Calculations on Ga2Se5 (I4/m) (gap: HSE06, wavelength: 800, thickness: 500) with an independent-particle absorption spectrum (r2SCAN+rVV10, shifted to HSE06's gap) yield a computed absorption onset relative to the band gap of 0.07 eV, a RI at 800 nm of 3.42 and a birefringence Δn at 800 nm of 0.907.
With an independent-particle absorption spectrum (r2SCAN+rVV10, shifted to HSE06's gap), we obtain for γ-In2Se3 a computed absorption onset relative to the band gap of 0.15 eV, a birefringence Δn at 589 nm of 0.191 and a RI at 589 nm of 2.98.
With an independent-particle absorption spectrum (r2SCAN, shifted to HSE06's gap), we obtain for stannite Cu2CdGeSe4 (I-42m) a computed absorption onset relative to the band gap of 0.02 eV, a birefringence Δn at 589 nm of 0.207 and a RI at 589 nm of 3.38.
With an independent-particle absorption spectrum (r2SCAN, shifted to HSE06's gap), we obtain for Na2WO4 (Fd-3m) (gap: HSE06, wavelength: 589, thickness: 500) a computed absorption onset relative to the band gap of 0.00 eV, a RI at 589 nm of 1.82 and a birefringence Δn at 589 nm of 0.000. In the lab, it shows a refractive index of 1.679 (powder, at 589 nm, grain immersion).
With an independent-particle absorption spectrum (r2SCAN, shifted to HSE06's gap), we obtain for Ti3La4O12 (R-3) a computed absorption onset relative to the band gap of 0.06 eV, a birefringence Δn at 589 nm of 0.129 and a RI at 589 nm of 2.30.
With an independent-particle absorption spectrum (r2SCAN+rVV10, shifted to HSE06's gap), we obtain for Al2Cu2Te3Se (C2) a computed absorption onset relative to the band gap of 0.15 eV, a birefringence Δn at 589 nm of 0.045 and a RI at 589 nm of 3.10.
Calculations on Te2Se (P6_3mc) with an independent-particle absorption spectrum (r2SCAN, shifted to HSE06's gap) yield a computed absorption onset relative to the band gap of 0.14 eV, a birefringence Δn at 589 nm of 0.610 and a RI at 589 nm of 5.28.
Calculations on Mg3ZnS4 (P-43m) with an independent-particle absorption spectrum (r2SCAN, shifted to HSE06's gap) yield a computed absorption onset relative to the band gap of 0.02 eV, a birefringence Δn at 589 nm of 0.000 and a RI at 589 nm of 2.10.